First-principles data

Crystal  Space group  expt.  Functional  Calculated band gap [eV]
Zr7Sr2O16  R-3  -  HSE06  5.73
Sc2Sr3O5Br2  I4/mmm  -  HSE06+D3  5.86
Sr2Ti6O11N2  C2/m  -  r2SCANh  2.75
HgAgAsS3  Cc  optical gap 1.9 eV (at an unstated temperature)  r2SCAN+rVV10  1.42
YMoB4  Pbam  band gap 0.28 eV (resistivity vs temperature)  DD-r2SCANH with spin-orbit coupling  0.41
Si2BP  I-42d  -  evGW0  1.12
beta-GeS2  P21/c  GeS2 (phase not stated): band gap 3.4 eV  HSE06  3.47
RbScSe2O6  R-3m  RbScSe2O6 (P63mc): optical gap 4.9 eV (298 K, UV-vis diffuse reflectance)  r²SCAN  3.86